Computed values

chalcopyrite copper indium selenide [I-42d, #122], (110) face, slab thickness = 4.1 Å / HSE06 / ionization potential: 5.85 eV [observed: CuInSe2 (I-42d): ionisation energy 5.65 eV (single crystal, (011) face, photoelectron spectroscopy)]
stannic sulfide, Va_Sn[0] defect in a sheet, 36-atom supercell / PBEsol / ionization potential: 6.16 eV
ordered Sc0.5Al0.5N [P4/mmm, #123], (110) face, slab thickness = 4.3 Å / PBE / ionization potential: 3.54 eV
WSSe [P-3m1], sheet, 3 layers / HSE06@PBE (remark: doubtful) / ionization potential: 4.65 eV
hexagonal trilithium phosphide [P63/mmc, #194], (11-20) face, slab thickness = 8.5 Å / HSE06@PBE / ionization potential: 4.38 eV
rocksalt strontium monoxide, (110) face, slab thickness = 5.4 Å / r2SCAN / ionization potential: 2.90 eV
wurtzite zinc telluride [P63mc, #186], (11-20) face, slab thickness = 10.9 Å / PBEsol / ionization potential: 5.34 eV [observed: ZnTe (F-43m): ionisation energy 5.79 eV]
GeBi2Te4 [R3m, #160], free-standing 2D crystal, layer count 1 / HSE06 (remark: doubtful: the step to a band edge, which was taken from another method's bands, may not hold here) / ionization potential: 5.49 eV
α-LiGaO2 [R-3m], (11-20) surface, 4.4 Å film / HSE06@PBE / ionization potential: 6.81 eV
InN [F-43m], (110) surface, 7.1 Å film / r2SCAN+D3(BJ) / ionization potential: 5.47 eV
GaAlN2 [P3m1], (11-20) surface, 4.7 Å film / HSE06@PBE / ionization potential: 6.32 eV
ordered GaTe0.5Se0.5, free-standing 2D crystal / PBE (remark: doubtful) / ionization potential: 5.59 eV
InGa2AsSb2 [P3m1], (11-20) surface, 8.8 Å film / PBE / ionization potential: 4.69 eV
ordered YSc1.5Al0.5N3 [C2/m, #12], (010) face, slab thickness = 14.6 Å / LDA / ionization potential: 2.72 eV
aluminium antimonide, (110) face, slab thickness = 10.9 Å / PBE / ionization potential: 4.69 eV [observed: ionisation energy 5.22 eV ((110) face)]
ordered Mg0.5Zn0.5O [R-3m, #166], (10-10) face, slab thickness = 5.3 Å / HSE06@PBE / ionization potential: 6.25 eV